Simulation summary

Calculations on RbPb2Cl5 (P21/c) (at the r2SCAN+rVV10 geometry) with HISS yield a calculated smallest direct gap of 5.13 eV. Experimentally, RbPb2Cl5 (P21/c) has a band gap of 4.83 eV (monoclinic).
With PBE0, we obtain for graphite (C) (P63/mmc) (remark: it relaxed far from the starting structure) a volume of 10.8 Å³/atom. In experiments on it, the volume is 8.82 Å³/atom (diffraction).
With r2SCAN, we obtain for Ba3Sr2Ti5O15 (C2/m) an a of 16.828 Å, a b lattice parameter of 5.615 Å and a lattice constant c of 6.877 Å.
Calculations on CdI2-type GeI2 (P-3m1) with PBE yield a volume of 41.6 Å³/atom. Experiment gives GeI2 (P-6m2) a volume of 32.94 Å³/atom (diffraction).
Calculations on B11 ZrAg with PBE0 yield an a of 3.490 Å and a lattice constant c of 6.600 Å. Experimentally, it has a = 3.47 Å (TiCu type (B11)).
Calculations on beryllonite (NaBePO4) (P21/c) with r2SCANh yield an a of 8.100 Å, a b lattice parameter of 7.771 Å, a lattice constant c of 16.280 Å and an angle β between lattice vectors a and c of 119.78 degrees.
Calculations on HgIn2S4 thiospinel with r2SCAN+D4 yield a volume of 23.1 Å³/atom. Experiment gives HgIn2S4 (Fd-3m) a volume of 22.57 Å³/atom (diffraction).
Calculations on rock-salt CaO (Fm-3m) with r2SCANh yield an ωTO(Γ) of 289 1/cm. Experiment gives it a zone-centre TO phonon of 286 cm⁻¹ (cubic, infrared reflectance).
Calculations on ScSI (Pmmn) with B3LYP (remark: it relaxed far from the starting structure) yield a calculated VBM–CBM gap of 3.29 eV.
With r2SCAN+D4, we obtain for TbPO4 (I41/amd) a volume of 12.0 Å³/atom. As measured, TbPO4 (I41/amd) has a volume of 12.19 Å³/atom (diffraction).
Calculations on D03 Fe3Ga with PBE yield a net magnetization of 1.54 μ_B/atom.
With r2SCAN+D3, we obtain for β-Ba2TiO4 a volume of 17.5 Å³/atom. Measurements on Ba2TiO4 (P21/c) find a volume of 17.61 Å³/atom (diffraction).